Calculated properties

MnNiS4 in C2/m; PBEsol+SOC; N(E) within ~0.2 eV of EF: 0.421 states/eV per atom; max. atomic spin moment ms: 2.676 μB; maximum absolute local orbital moment: 0.003 μB
CaYB2O6 in R-3, C substituting for B (C_B), 1 in 8; r2SCAN; lattice constant a: 5.016 Å; lattice parameter c: 16.91 Å; average nearest-neighbor distance at the 3-coordinate dopant site: 1.290 Å; relative variation of the volume per atom: -0.291 %
Zr3Pd3Zn2Al in Cm, Ga substituting for Zn (Ga_Zn), 1 in 12; PBEsol; ΔE_sub: -0.6 eV
SrLa2ZrO6 in R3; DD-RSH-CAM; computed band-gap energy: 6.8 eV
MnGa5 in Cm; PBEsol; lattice constant a: 8.901 Å; lattice constant b: 8.901 Å; lattice parameter c: 9.607 Å
CdZn4Se4Te in Imm2, (100) surface plane, 8.2 Å film; HSEsol (remark: doubtful: it includes the strain energy of another functional's geometry); surface energy σ: 0.4 J m⁻²
BaMg2AgGa in I4mm, neutral Ba vacancy, 25-atom cell; LDA; N(E) within ~0.4 eV of EF: 0.641 states/eV per atom
CsK2ScP2O8 in P-3m1, Ca substituting for K (Ca_K), 1 in 4; DD-r2SCANH (remark: doubtful: the k-mesh, or the interpolation on it, may be too coarse); computed energy gap between occupied and unoccupied states: 0.633 eV
Ba3As2O8 in R-3m, H substituting for O (H_O) (2-fold site), 1 in 16; LDA; computed largest gap near EF: 2.037 eV; computed energy gap between occupied and unoccupied states: 0.358 eV
LaFeSi2 in P2_1/m; LDA; N(E) within ~0.4 eV of EF: 0.560 states/eV per atom
galena (PbS) in Fm-3m; r2SCAN; computed largest gap near EF: 0.653 eV; computed energy gap between occupied and unoccupied states: 0.653 eV; vs measured: band gap 0.42 eV (300 K)
Ca2Pd3Pt3Al4 in Cmmm; TPSS (remark: doubtful: it includes the strain energy of another functional's geometry); formation enthalpy: -0.9 eV/atom
delafossite PdCoO2; PBEsol+DMFT; largest long-lived d-shell local moment in the paramagnetic state: 0.091 μB; maximum short-time (τ = 0) d-shell moment: 1.032 μB; mass enhancement factor: 1.245
hexagonal Ti<sub>2</sub>Sn in P6<sub>3</sub>/mmc, substitutional Er on the Sn site, x_Er = 16.7%; HSE06; spin polarisation in the vicinity of the Fermi level: -1.29 %; total spin magnetic moment of the cell: 1.903 μB; max. atomic spin moment ms: 3.175 μB
BeTlBr3 in C2/m, (001) surface plane, 5.4 Å film; PET-MAD-S 1.6 (machine-learned potential); surface energy σ: 0.1 J m⁻²
ZrAgInSn in Pmmm; MS-PBEl (remark: doubtful: it includes the strain energy of another functional's geometry); mixing energy relative to ZrAgIn2 and ZrAgSn2 in the P4/mmm structure: -16.85 meV atom⁻¹
wurtzite BeO in P6_3mc, Si substituting for Be (Si_Be), 1 in 24; HSE06; computed energy gap between occupied and unoccupied states: 4.403 eV
Sc2Pt4AlSi3 in P-4m2, neutral Sc-on-Pt antisite (site 3 of 3), 40-atom cell, from the pure elements; MS-PBEl (remark: doubtful: it includes the strain energy of another functional's geometry); defect formation enthalpy ΔHf: 3.9 eV
A15 Nb3Si in Pm-3n, Co substituting for Nb, 1 in 24; r2SCAN; N(E) within ~0.4 eV of EF: 0.888 states/eV per atom
Y3NiAl3Ge2 in P-62m; r2SCAN+rVV10; N(E) within ~0.2 eV of EF: 0.469 states/eV per atom
ullmannite NiSbS, (001) surface plane, 5.9 Å film; r2SCAN; N(E) within ~0.2 eV of EF: 0.613 states/eV per atom
CaY4Rh5 in P4/mmm; SevenNet-0 (machine-learned potential); lowest Γ-point phonon frequency excluding acoustic modes (imaginary reported as negative): 35.93 cm-1
hexagonal U2N3, (0001) surface plane, 11.3 Å film; PBEsol; net magnetization: 0.6 μ_B/atom
SnTaO3 in C2, (100) surface plane, 5.2 Å film; MACE-MPA-0 (machine-learned potential); surface energy σ: 0.5 J m⁻²
Cd4Hg3Te7 in C2, Al substituting for Cd (Al_Cd) (site 3 of 4), 1 in 8; r2SCAN; ΔE_sub: 1.0 eV
BaRu2BP in I4mm; PET-OMAD-S (machine-learned potential); elastic stiffness constant C44: 33.79 GPa; polycrystalline Poisson's ratio ν (Hill average): 0.255; polycrystalline P-wave velocity: 4.795 km/s; transverse wave speed cT in a polycrystalline solid: 2.751 km/s; Debye temperature from elastic constants: 345.3 K
HfMnIr2 in Pmmm, neutral Ir vacancy (V_Ir) (site 2 of 2), 32-atom cell, from the pure elements; MACE-MPA-0 (machine-learned potential); defect formation enthalpy ΔHf: 2.5 eV
CaCoSb2 in P4/nmm, (101) surface plane, 7.8 Å film; PBEsol+DMFT; largest long-lived d-shell local moment in the paramagnetic state: 0.824 μB; maximum short-time (τ = 0) d-shell moment: 1.592 μB; mass enhancement factor: 2.006
La2SnGe2 in P4/mbm; HSE06; N(E) within ~0.4 eV of EF: 0.355 states/eV per atom
TiIr2Al8 in Immm, Au substituting for Ir (Au_Ir), 1 in 6; HSE06; N(E) within ~0.4 eV of EF: 0.183 states/eV per atom
MgZnO2 in I41/amd; HSEsol; computed direct band gap: 4.768 eV; vs measured: MgZnO2 (alloy, P63mc): band gap 4.5 eV (film)
La2AgGa10 in C2/m; r2SCAN; N(E) within ~0.4 eV of EF: 0.283 states/eV per atom